Calculated properties

crystal  symmetry  case  experiment  functional  average volume per atom [A^3/atom]
ScAl5N6  R3  biaxial ε∥ = +3%, (11-20) plane  -  PET-OMAD-S (machine-learned potential)  11.4
Si2GeSn  R3m  -  -  PET-MAD-S 1.6 (machine-learned potential)  24.1
LuTiNbAl  Pmm2  -  -  GGA-PBE  19.7
zinc-blende ZnSe  F-43m  -  volume 22.55 Å³/atom (diffraction)  r²SCAN  22.6